Computed values

At the GGA-PBEsol level, an isolated sheet of MnTa2F12 shows an ionization energy of 7.01 eV.

At the HISS+SOC level, the (001) orthorhombic ZrTaN3 surface [Pnma] (d_slab = 12.0 Å) shows an ionization energy of 5.97 eV.

At the WC level, the (110) tetragonal LaPtAs surface [I41md] (d_slab = 7.4 Å) shows an ionization energy of 3.42 eV.

When Sb2Se3 (orthorhombic, Pbnm setting, Pnma) is measured, the ionisation energy is 5.13 eV ((100) face, XPS valence band edge and secondary electron cut-off). According to r2SCAN+D4, a sheet of orthorhombic Sb2Se3 [Pnma] (1 layer) has an ionization energy of 5.36 eV.

At the PBEsol+D3 level, the (010) monoclinic In5P2As2Sb surface [Cm] (d_slab = 8.6 Å) shows an ionization energy of 4.89 eV.

According to DFT-LDA, the (10-11) trigonal CaZn2Sb2 surface [P-3m1] (d_slab = 6.8 Å) has an ionization energy of 4.40 eV.

According to HSE, the (001) orthorhombic BaSnS3 surface [Pnma] (d_slab = 14.5 Å) has an ionization energy of 5.36 eV.

According to r2SCAN+D3(BJ)-ATM, the (010) monoclinic Ga2Al3N5 surface [C2/m] (d_slab = 8.2 Å) has an ionization energy of 4.94 eV.